| Compound | Symmetry | Case | Theory | Result | lab value |
|---|---|---|---|---|---|
| Hf4Sn2B2C | R-3m | - | r²SCAN | density 11.52 g/cm3; E_compound − E_competing phases 16 meV atom⁻¹; E_coh 6.58 eV per atom; total density of states (TDOS) at E_F 0.34 per eV per atom | - |
| TiAc2O5 | Pnma, No. 62 | - | r2SCAN, of the electrons alone, at long wavelengths | refractive index n 2.015; refractive index anisotropy (Δn) 0.066 | - |
| Ti3C2N | P63/mmc, No. 194 | - | GGA-PBEsol | electron-phonon-coupling-weighted log-average phonon energy 47.5 meV; defect-free London length λ_L 59 nm; ξ_0 (clean limit) 774 nm; λ⟨ω²⟩ 1187 meV² | - |
| CdMgGeSe4 | Pnma, No. 62 | gap: G0W0, wavelength: 589, thickness: 500 | r2SCAN with independent particles and G0W0's gap, at long wavelengths | n(0) (IPA) 2.53; independent-particle birefringence Δn in the long-wavelength limit 0.142 | - |
| Nb2CP MAX phase | - | - | r²SCAN | atomic volume 13.7 A^3/atom | - |
| Be7Os2LiSi2 | P3m1, No. 156 | - | GGA-PBEsol | atomic volume 9.4 A^3/atom | - |
| SnSc | I41/amd, No. 141 | - | r²SCAN | mean interband contribution to Im ε between 800 and 2500 nm 23.8; mean absorption cross section per unit volume of a small sphere in water at wavelengths from 700 to 1350 nm 6.2 μm² per μm³; mean absorption cross section per unit volume of a small sphere in water at wavelengths from 400 to 700 nm 14.1 μm² per μm³ | - |
| RbInH2 | Cmcm | - | r²SCAN | density 3.53 g/cm3; E_coh 2.19 eV per atom | - |
| BaTb2ZnO5 | Pnma | - | r²SCAN | atomic volume 14.0 A^3/atom | volume = 14.15 Å³/atom (diffraction) |
| ZrCaN2 | R-3m, No. 166 | - | PET-OMAD, quasi-harmonic to first order (on a structure that the potential relaxed and DFT didn't) | direction-averaged linear CTE at 300 K (MLIP) 8.7 ×10⁻⁶ K⁻¹; mean linear thermal expansion coefficient from 300 to 1000 K predicted by a machine-learning potential 10.0 ×10⁻⁶ K⁻¹; thermodynamic Grüneisen parameter at 300 K computed with a machine-learned interatomic potential 1.68; a-axis CTE at 300 K (MLIP) 11.2 ×10⁻⁶ K⁻¹; linear thermal expansivity parallel to b at T = 300 K (machine-learned force field) 11.2 ×10⁻⁶ K⁻¹; α_c (300 K, MLIP) 3.9 ×10⁻⁶ K⁻¹ | - |
| 2H-moly disulfide | - | - | vdW-DF-cx | net magnetization 0.00 μ_B/atom | - |
| VTa2Si | I-42m, No. 121 | - | r²SCAN | net magnetization 0.00 μ_B/atom | - |